{"formula": "Ca2Pd2Ag", "sg": "Immm", "case": "(100) surface, film thickness 6.7 Å", "xc": "hybrid DFT (HSE06)", "work function Φ [eV]": 3.37}
{"formula": "Zr4CoAg", "sg": "P4/mcc", "case": "(101) surface, film thickness 8.3 Å", "xc": "hybrid DFT (HSE06)", "remark": "doubtful: the k-mesh, or the interpolation on it, may be too coarse", "work function Φ [eV]": 3.39}
{"formula": "Ti2CF2 MXene", "case": "sheet, 3 layers thick", "xc": "DFT (LDA)", "work function Φ [eV]": 4.99}
{"formula": "NbMn4P2", "sg": "P4_2/mnm", "case": "(001) surface, film thickness 9.0 Å", "xc": "HISS", "work function Φ [eV]": 3.84}
{"formula": "Rh5NiIn6", "sg": "P2/m", "case": "(001) surface, film thickness 6.8 Å", "xc": "DFT (r2SCAN)", "remark": "doubtful: the k-mesh, or the interpolation on it, may be too coarse", "work function Φ [eV]": 4.68}
{"formula": "VCo4Ga3", "case": "(100) film, approximately 8 Å thick, {110} in cubic notation", "xc": "DFT-PBEsol", "work function Φ [eV]": 4.88}
{"formula": "iron disilicide", "sg": "P4/mmm", "case": "(110) surface, film thickness 9.5 Å", "xc": "DFT (LDA)", "work function Φ [eV]": 5.11, "measured": "FeSi2 (Cmce): work function = 4.7 eV (film, ultraviolet photoelectron spectroscopy)"}
{"formula": "ZrPd7As2", "sg": "I4/mmm", "case": "(100) surface, 8.1 Å film", "xc": "hybrid DFT (HSE06)", "work function Φ [eV]": 4.47}